Calculated properties

We ran r²SCAN on PdHf7Zr8O32 [P1] and found that its volume is 11.3 Å^3/atom.

When Ti2MoIn(331) [Fm-3m] is calculated with r²SCAN, the work function Φ is 4.24 eV.

We ran r²SCAN on NaGeAs(10-13) [P63mc] (remark: may be polar) and found that its surface energy γ is 0.65 J m⁻².

When UCo6Ge6 [P6/mmm] is calculated with r²SCAN, the maximum magnetic moment on an individual atom is 1.86 μB, the saturation magnetization is 0.19 T, the magnitude of the spin polarisation P at the Fermi energy is 19 % and the E(lowest non-FM order) − E(FM) is 8 meV per magnetic atom.

When BaZn2As2 [P-3m1] is calculated with derived from HSE06, and from the study of doping limits (r²SCAN, against HSE06's band edges), the doping-limit window width is 1.85 eV.

We ran r²SCAN on ScHf4N5 [R-3m] and found that its volume is 11.5 Å^3/atom.

When a (001)-oriented surface of calcium metagermanate (CaGeO3) [P-1] is calculated with r²SCAN, the E_vac − E_VBM is 6.54 eV.

When Ti2MoIr [Fm-3m] is calculated with r²SCAN+rVV10, the formation energy from the elements is -0.68 eV per atom.

We ran r²SCAN on Bi12MnIn3O28(11-1) [P1] and found that its surface energy γ is 0.63 J m⁻².

When Ba3RhZn3 [C2/m] is calculated with r²SCAN, the bulk modulus K is 25 GPa.

We ran HSE on La3CuSiSe7 [P63] and found that its theoretical energy band gap is 2.30 eV.

In the lab, OsAsS (P21/c) shows a band gap of 1.3 eV (powder, 300 K, optical). When arsenopyrite-type OsAsS is calculated with HSE, the theoretical direct gap Eg^dir is 2.17 eV and the theoretical band-gap energy (incl. SOC) is 1.74 eV.

We ran HSE on La2MgNiO6 [R-3] and found that its theoretical energy band gap is 2.77 eV.

We ran r²SCAN on ScHfOs2(100) [Fm-3m] and found that its surface energy γ is 2.88 J m⁻².

When erbium titanate pyrochlore(111) is calculated with r²SCAN, the surface energy γ is 1.25 J m⁻².

We ran r²SCAN on W23Rh48Ge [Pm] and found that its modulus of rigidity (G) is 142 GPa and its Young's modulus (Y) is 370 GPa.

We ran r²SCAN+rVV10 on CsCuPtSe5 [P21/m] and found that its formation energy from the elements is -0.49 eV per atom.

When LaNi2Al3(110) [Cmcm] (treated as non-magnetic) is calculated with r²SCAN, the surface energy γ is 1.53 J m⁻².

We ran HSE on PtC2O4N3H8Cl2 [P-1] and found that its theoretical direct gap Eg^dir is 3.42 eV and its theoretical band-gap energy (incl. SOC) is 3.10 eV.

We ran a calculation of effective masses (r²SCAN on HSE06's structure, without spin-orbit coupling) on Cd3TeS2 [Cmc21] and found that its abs(Ec↑ − Ec↓) is 0.00 eV, its energy separation to the next conduction band at the CBM is 1.23 eV, its minimum splitting between the top two valence bands near the VBM is 0.00 eV, its hole effective mass in the lightest direction is 1.23 m_0, its highest hole effective mass in any crystal direction is 1.64 m_0 and its splitting between the spin-up and spin-down valence band maxima is 0.00 eV.

When TmHfN2 [P4/mmm] is calculated with r²SCAN, the volume is 12.4 Å^3/atom.

When Ca3ZrO5 [I4/mcm] is calculated with HSE, the theoretical energy band gap is 3.97 eV.

When Rb2Ca(SeO3)2 [R-3m] is calculated with HSE, the formation energy from the elements is -1.68 eV per atom.

We ran RPBE on Ca2Cu2Ga(001) [Immm] and found that its nitrogen adsorption energy calculated with the RPBE functional is -0.27 eV.

When ordered CdTe0.75Se0.25 [P-43m] is calculated with r²SCAN+rVV10, the volume is 33.0 Å^3/atom.

We ran r²SCAN on La2Ir2Ga [C2/c] and found that its theoretical density is 10.95 g/cm^3, its energy relative to competing phases is -21 meV/atom, its cohesive energy (E_coh) is 5.84 eV per atom and its electronic DOS g(EF) is 0.44 per eV per atom.

We ran r²SCAN+rVV10 on Ga3SiCN3 [Pmn21] and found that its CBM effective mass is 0.28 m_0.

We ran r²SCAN+rVV10 on NaTlBi4(151) [Cmcm] (remark: perhaps lowered by a distortion) and found that its surface energy γ is 0.39 J m⁻².

When Y17Bi6GaO36 [P1] is calculated with r²SCANh, the theoretical energy band gap is 3.73 eV.

We ran r²SCAN on Mn15Ni16Zn [Fm-3m] and found that its theoretical energy band gap is 0.00 eV.

When RbRu2S2 [I4/mmm] is calculated with r²SCAN+rVV10, the elongation of the Wulff shape is 1, the flatness of the crystal's equilibrium form is 1.78, the area fraction of the dominant facet family in the Wulff shape is 36 %, the area-weighted mean surface energy from the Wulff construction is 0.80 J m⁻², the E_form (5 nm NP) is -0.548 eV per atom and the sphericity of the equilibrium crystal shape is 0.89.

We ran r²SCAN on Ca3Ag8 [Im-3m] and found that its formation energy from the elements is -0.21 eV per atom.